FeAg (space group P4/mmm), on the lattice of FePt | EAM (force field) | Voigt–Reuss–Hill shear modulus: 59.18 GPa | Hill-averaged Young's modulus: 161.6 GPa | elastic stiffness coefficient c$_{11}$: 301.5 GPa | elastic stiffness coefficient c$_{12}$: 114.8 GPa | elastic stiffness coefficient c$_{13}$: 186.1 GPa | elastic stiffness coefficient c$_{33}$: 225.0 GPa
tetragonal KNa$_{2}$AsO$_{4}$ (space group I$\bar{4}$2m, No. 121), same cell size and shape as KAg$_{2}$AsO$_{4}$ | SevenNet-l3i5 (machine-learned potential) | Voigt–Reuss–Hill shear modulus: 19.66 GPa | Hill-averaged Young's modulus: 49.42 GPa | elastic stiffness coefficient c$_{11}$: 76.84 GPa | elastic stiffness coefficient c$_{12}$: 9.06 GPa | elastic stiffness coefficient c$_{13}$: 22.52 GPa | elastic stiffness coefficient c$_{33}$: 46.44 GPa
monoclinic W$_{2}$GeSi$_{3}$ (space group Cm, No. 8) | PET-MAD-S 1.6 (machine-learned potential) | Voigt–Reuss–Hill shear modulus: 162.8 GPa | Hill-averaged Young's modulus: 381.1 GPa | isotropic Poisson ratio (VRH): 0.170 | longitudinal sound velocity v$_{l}$ (polycrystalline): 6.231 km s⁻¹ | isotropic aggregate V$_{S}$: 3.928 km s⁻¹ | Debye temperature from elastic constants: 537.2 K
monoclinic TiNbSe$_{2}$Te$_{2}$ (space group Pm, No. 6) | MACE-MPA-0 (machine-learned potential) | Voigt–Reuss–Hill shear modulus: 14.90 GPa | Hill-averaged Young's modulus: 35.59 GPa | isotropic Poisson ratio (VRH): 0.194 | longitudinal sound velocity v$_{l}$ (polycrystalline): 2.642 km s⁻¹ | isotropic aggregate V$_{S}$: 1.627 km s⁻¹ | Debye temperature from elastic constants: 177.7 K
TiIrRu2Si4 (space group Pm) | SevenNet-l3i5 (machine-learned potential) | Voigt–Reuss–Hill shear modulus: 50.65 GPa | Hill-averaged Young's modulus: 139.7 GPa | isotropic Poisson ratio (VRH): 0.380 | longitudinal sound velocity v$_{l}$ (polycrystalline): 5.554 km s⁻¹ | isotropic aggregate V$_{S}$: 2.448 km s⁻¹ | Debye temperature from elastic constants: 344.5 K
CoRu (space group P2/m) | MACE-MPA-0 (machine-learned potential) | Voigt–Reuss–Hill shear modulus: 142.6 GPa | Hill-averaged Young's modulus: 359.3 GPa | isotropic Poisson ratio (VRH): 0.260 | longitudinal sound velocity v$_{l}$ (polycrystalline): 6.426 km s⁻¹ | isotropic aggregate V$_{S}$: 3.661 km s⁻¹ | Debye temperature from elastic constants: 522.2 K
monoclinic PtNi$_{4}$CuAl$_{6}$ (space group Pm, No. 6) | PET-OMat-S (machine-learned potential) | Voigt–Reuss–Hill shear modulus: 59.73 GPa | Hill-averaged Young's modulus: 158.7 GPa | isotropic Poisson ratio (VRH): 0.329 | longitudinal sound velocity v$_{l}$ (polycrystalline): 5.721 km s⁻¹ | isotropic aggregate V$_{S}$: 2.891 km s⁻¹ | Debye temperature from elastic constants: 413.7 K
In2TeSe (space group R3m) | PBE+D4 | Voigt–Reuss–Hill shear modulus: 13.76 GPa | Hill-averaged Young's modulus: 35.19 GPa | elastic stiffness coefficient c$_{11}$: 55.61 GPa | elastic stiffness coefficient c$_{12}$: 17.21 GPa | elastic stiffness coefficient c$_{13}$: 15.87 GPa | elastic stiffness coefficient c$_{33}$: 35.06 GPa
hexagonal TiWCo$_{6}$ (space group P$\bar{6}$m2, No. 187) | PET-OMat-S (machine-learned potential) | Voigt–Reuss–Hill shear modulus: 114.8 GPa | Hill-averaged Young's modulus: 293.2 GPa | elastic stiffness coefficient c$_{11}$: 387.6 GPa | elastic stiffness coefficient c$_{12}$: 151.8 GPa | elastic stiffness coefficient c$_{13}$: 120.3 GPa | elastic stiffness coefficient c$_{33}$: 408.5 GPa
rhombohedral InAlO$_{3}$ (space group R32, No. 155) | MACE-MPA-0 (machine-learned potential) | Voigt–Reuss–Hill shear modulus: 86.38 GPa | Hill-averaged Young's modulus: 224.4 GPa | elastic stiffness coefficient c$_{11}$: 331.6 GPa | elastic stiffness coefficient c$_{12}$: 156.3 GPa | elastic stiffness coefficient c$_{13}$: 109.3 GPa | elastic stiffness coefficient c$_{33}$: 277.4 GPa
trigonal CdHgBe$_{2}$S$_{4}$ (space group P3m1, No. 156) | MACE-MPA-0 (machine-learned potential) | Voigt–Reuss–Hill shear modulus: 23.87 GPa | Hill-averaged Young's modulus: 63.45 GPa | elastic stiffness coefficient c$_{11}$: 80.79 GPa | elastic stiffness coefficient c$_{12}$: 42.69 GPa | elastic stiffness coefficient c$_{13}$: 43.57 GPa | elastic stiffness coefficient c$_{33}$: 160.4 GPa
cubic LaPb$_{3}$ (space group Pm$\bar{3}$m, No. 221), same cell size and shape as LaSn$_{3}$ | DFT (PBE) | Voigt–Reuss–Hill shear modulus: 30.39 GPa | Hill-averaged Young's modulus: 79.98 GPa | elastic stiffness coefficient c$_{11}$: 98.53 GPa | elastic stiffness coefficient c$_{12}$: 59.22 GPa | elastic stiffness coefficient c$_{44}$: 40.71 GPa | isotropic Poisson ratio (VRH): 0.316
In4PAs3 (space group P3m1) | PET-OMat-S (machine-learned potential) | Voigt–Reuss–Hill shear modulus: 26.20 GPa | Hill-averaged Young's modulus: 66.83 GPa | elastic stiffness coefficient c$_{11}$: 86.36 GPa | elastic stiffness coefficient c$_{12}$: 35.95 GPa | elastic stiffness coefficient c$_{13}$: 24.99 GPa | elastic stiffness coefficient c$_{33}$: 101.9 GPa
Ag2Se (space group I4/mmm) | SevenNet-0 (machine-learned potential) (remark: doubtful) | Voigt–Reuss–Hill shear modulus: 3.42 GPa | Hill-averaged Young's modulus: 10.06 GPa | relative total energy (Cmcm phase taken as zero): 21.50 meV per atom | isotropic Poisson ratio (VRH): 0.469 | longitudinal sound velocity v$_{l}$ (polycrystalline): 2.828 km s⁻¹ | isotropic aggregate V$_{S}$: 0.687 km s⁻¹
trigonal NbMoN$_{2}$ (space group P3m1, No. 156) | MACE-MPA-0 (machine-learned potential) | Voigt–Reuss–Hill shear modulus: 21.40 GPa | Hill-averaged Young's modulus: 61.85 GPa | elastic stiffness coefficient c$_{11}$: 235.1 GPa | elastic stiffness coefficient c$_{12}$: 166.2 GPa | elastic stiffness coefficient c$_{13}$: 147.4 GPa | elastic stiffness coefficient c$_{33}$: 292.5 GPa
InSb (indium antimonide) | DFT (r2SCAN) | Voigt–Reuss–Hill shear modulus: 21.91 GPa | Hill-averaged Young's modulus: 56.07 GPa | elastic stiffness coefficient c$_{11}$: 62.20 GPa | elastic stiffness coefficient c$_{12}$: 32.43 GPa | elastic stiffness coefficient c$_{44}$: 28.39 GPa | isotropic Poisson ratio (VRH): 0.279 [measured: shear modulus 22.1 GPa (isotropic average of measured elastic constants), Young's modulus 61.9 GPa (zincblende, isotropic polycrystal average), C11 67.2 GPa (ZnS type, single crystal, adiabatic), C12 36.7 GPa (single crystal, 298 K, adiabatic), C44 30.2 GPa (cubic ZnS structure), Poisson's ratio 0.298 (isotropic average of measured elastic constants)]
orthorhombic GeSi$_{7}$ (space group Pmm2, No. 25) | GFN1-xTB (tight binding) | Voigt–Reuss–Hill shear modulus: 44.93 GPa | Hill-averaged Young's modulus: 114.1 GPa | isotropic Poisson ratio (VRH): 0.270 | theoretical Vickers hardness (H$_{v}$, empirical model): 6.785 GPa | longitudinal sound velocity v$_{l}$ (polycrystalline): 7.536 km s⁻¹
rhombohedral Hf$_{2}$Zr$_{2}$C$_{3}$N (space group R$\bar{3}$m, No. 166) | PET-OMat-S (machine-learned potential) | Voigt–Reuss–Hill shear modulus: 166.3 GPa | Hill-averaged Young's modulus: 402.0 GPa | elastic stiffness coefficient c$_{11}$: 450.9 GPa | elastic stiffness coefficient c$_{12}$: 118.8 GPa | elastic stiffness coefficient c$_{13}$: 122.9 GPa | elastic stiffness coefficient c$_{33}$: 439.5 GPa
rhombohedral IrVO$_{3}$ (space group R3c, No. 161) | SevenNet-0 (machine-learned potential) (remark: not the ground state) | Voigt–Reuss–Hill shear modulus: 44.65 GPa | Hill-averaged Young's modulus: 125.2 GPa | elastic stiffness coefficient c$_{11}$: 267.2 GPa | elastic stiffness coefficient c$_{12}$: 193.2 GPa | elastic stiffness coefficient c$_{13}$: 186.2 GPa | elastic stiffness coefficient c$_{33}$: 247.4 GPa
rhombohedral ZnCl$_{2}$ (zinc chloride) (space group R$\bar{3}$m, No. 166) | PBE+D3(BJ) | Voigt–Reuss–Hill shear modulus: 12.18 GPa | Hill-averaged Young's modulus: 31.54 GPa | elastic stiffness coefficient c$_{11}$: 76.97 GPa | elastic stiffness coefficient c$_{12}$: 30.62 GPa | elastic stiffness coefficient c$_{13}$: 8.37 GPa
trigonal Pb$_{2}$CdCl$_{6}$ (space group P3m1, No. 156) | rev-vdW-DF2 | Voigt–Reuss–Hill shear modulus: 7.63 GPa | Hill-averaged Young's modulus: 20.18 GPa | elastic stiffness coefficient c$_{11}$: 36.15 GPa | elastic stiffness coefficient c$_{12}$: 20.63 GPa | elastic stiffness coefficient c$_{13}$: 12.84 GPa
211 MAX phase Zr$_{2}$CAl | SevenNet-0 (machine-learned potential) | Voigt–Reuss–Hill shear modulus: 45.44 GPa | Hill-averaged Young's modulus: 121.1 GPa | elastic stiffness coefficient c$_{11}$: 169.7 GPa | elastic stiffness coefficient c$_{12}$: 80.73 GPa | elastic stiffness coefficient c$_{13}$: 99.00 GPa | elastic stiffness coefficient c$_{33}$: 198.2 GPa
NiIr (space group Fd-3m) | MACE-MPA-0 (machine-learned potential) | Voigt–Reuss–Hill shear modulus: 135.5 GPa | Hill-averaged Young's modulus: 351.9 GPa | highest Gamma-point phonon wavenumber of the calculated cell: 217.4 cm⁻¹ | ΔE relative to the P4/mmm configuration: -8.107 meV per atom | isotropic Poisson ratio (VRH): 0.298 | longitudinal sound velocity v$_{l}$ (polycrystalline): 5.425 km s⁻¹
rhombohedral CsNaH$_{2}$ (space group R$\bar{3}$m, No. 166) | DFT (PBEsol) | Voigt–Reuss–Hill shear modulus: 7.41 GPa | Hill-averaged Young's modulus: 19.02 GPa | elastic stiffness coefficient c$_{11}$: 21.18 GPa | elastic stiffness coefficient c$_{12}$: 13.27 GPa | elastic stiffness coefficient c$_{13}$: 7.03 GPa